DFT results

| compound | space group | case | functional | remark | result | measured |
|---|---|---|---|---|---|---|
| InGaPAs | Pmm2 | -0.8% isotropic strain within the (001) plane | PBEsol | - | hole mass (harmonic mean over directions) 0.071 m_e; energy relative to the unstrained cell 1.022 meV/atom; mean in-plane stress, positive in tension -0.816 GPa | - |
| AlN | F-43m | at 3 GPa | r2SCAN | doubtful | hole mass (harmonic mean over directions) 0.693 m_e | - |
| C3H9ClSi | P21/m | at 2 GPa | r2SCAN+D3(BJ)-ATM | doubtful | hole mass (harmonic mean over directions) 1.593 m_e | - |
| cubic CsPbBr3 | Pm-3m | uniaxial strain ∥ [110]: +1% | PBEsol | - | hole mass (harmonic mean over directions) 0.132 m_e; energy relative to the unstrained cell 0.164 meV/atom; uniaxial stress, positive in tension 0.141 GPa | unstrained CsPbBr3 (Pnma): hole mass = 0.24 m_e (single crystal, angle-resolved photoelectron spectroscopy) |
| C10H10Cl2HgN6O2 | P-1 | - | LDA | doubtful | hole mass (harmonic mean over directions) 1.792 m_e | - |
| TlTaF8 | Amm2 | - | SCAN | doubtful | hole mass (harmonic mean over directions) 0.896 m_e | - |
| Mg3Cd2HgSe6 | P3m1 | P = 4 GPa | TASK | - | hole mass (harmonic mean over directions) 0.460 m_e | - |
| 2H-LiTaS2 | P63/mmc | -1.5% uniaxial strain along [1-100] | PBEsol | - | hole mass (harmonic mean over directions) 0.623 m_e; energy relative to the unstrained cell 2.287 meV/atom; uniaxial stress, positive in tension -3.008 GPa | - |
| KYIn2Cl6 | R3 | - | LDA | - | hole mass (harmonic mean over directions) 4.074 m_e | - |
| C8H32B6CrO2 | P2_1/c | P = 4.5 GPa | TASK | not the ground state; doubtful: the run may have ended in a false, metastable or unconverged electronic or spin state | hole mass (harmonic mean over directions) 9.057 m_e; largest spin moment on one atom 2.110 μB | - |
| C6H4Br2O2Te | Pc | - | PBEsol+D3(BJ) | - | hole mass (harmonic mean over directions) 2.103 m_e | - |
| lithium niobate-type ZnGeO3 | - | - | PBEsol+SOC | - | hole mass (harmonic mean over directions) 2.383 m_e | - |
| TlVF8 | Amm2 | +1% uniaxial strain along [001] | rSCAN | doubtful | hole mass (harmonic mean over directions) 0.903 m_e | - |
| C32H26P2O4 | P-1 | - | HSE06+D3(BJ) | doubtful | hole mass (harmonic mean over directions) 9.011 m_e | - |
| CdMg4Se3Te2 | Cm | - | LDA | - | hole mass (harmonic mean over directions) 0.560 m_e | - |
| Cu2InAlO4 | P2/m | P = 1.5 GPa | mBJ | doubtful | hole mass (harmonic mean over directions) 1.364 m_e | - |
| ThSnS3 | P2_1/m | - | r2SCAN | - | hole mass (harmonic mean over directions) 0.695 m_e; shear modulus (Hill average) 28.51 GPa; Young's modulus (Hill average) 69.63 GPa; Poisson's ratio (Hill average) 0.221; longitudinal speed of sound in a polycrystal 3.689 km/s | - |
| GaS | R-3m | +2% isotropic strain within the (10-10) plane | r2SCAN+rVV10 | - | hole mass (harmonic mean over directions) 0.597 m_e | - |
| C4H7I2NS2 | Cc | at 10 GPa | LDA | - | hole mass (harmonic mean over directions) 1.458 m_e | - |
| Pb3CdTe4 | P-43m | - | MVS | - | hole mass (harmonic mean over directions) 0.509 m_e | - |
| cinnabar-type HgO | - | -1.5% isotropic strain within the (10-10) plane | r2SCAN+D3(BJ) | doubtful | hole mass (harmonic mean over directions) 1.440 m_e | - |
| BaAl2PbO6 | R-3 | - | r2SCAN | - | hole mass (harmonic mean over directions) 1.601 m_e | - |
| Hf2FePtSb2 | I-42d | +1.2% isotropic strain within the (001) plane | AK13 | doubtful | hole mass (harmonic mean over directions) 0.399 m_e | - |
| As5P | - | free-standing 2D crystal | PBEsol | doubtful: the gap is so narrow that the bands may be inverted | hole mass (harmonic mean over directions) 0.166 m_e | - |